First-principles data

When antifluorite potassium telluride (+4.5% strain applied along the [001] axis) is calculated with WC, the average volume per atom is 45.5 Å3/atom. As measured, unstrained K2Te (Fm-3m) has a volume of 46.50 Å³/atom (diffraction).
When TaBiSrBaO6 in Cm is calculated with DFT (LDA), the average volume per atom is 14.8 Å3/atom.
We ran DFT-HSE06 on Ir5TiP in P4/mmm and found that its average volume per atom is 14.1 Å3/atom.
When Al5GaPAs5 in P3m1 ((0001) plane strained biaxially by -1.2%) is calculated with SCAN, the average volume per atom is 22.0 Å3/atom.